[PET-OMat-S (machine-learned potential)] Hf6O (P-31c), biaxially strained by +1% in the (0001) plane: cell volume per atom = 19.9 Å³ per atom
[MEAM (force field)] AlN (Fm-3m), +1% uniaxial strain along [111]: cell volume per atom = 8.6 Å³ per atom; vs measured: unstrained AlN (P63mc): volume 10.43 Å³/atom (diffraction)
[LAK] antiperovskite Ca3SnO: cell volume per atom = 23.0 Å³ per atom; vs measured: volume 22.59 Å³/atom (diffraction)
[PET-OMAD-S (machine-learned potential)] TiSiO4 (P-6m2), uniaxial strain ∥ [1-100]: +3%: cell volume per atom = 20.6 Å³ per atom